Computed values

NiGe (space group P4/nmm) by r2SCAN => electrical resistivity at 300 K 10.5 μΩ·cm; vs experimental value: NiGe (Pnma): resistivity 14.6 μΩ cm (film, 73 nm, 295 K)
Ni2PdPtSi2 (space group P4mm), ε_[001] = +0.8%, uniaxial by PBEsol => electrical resistivity at 300 K 11.9 μΩ·cm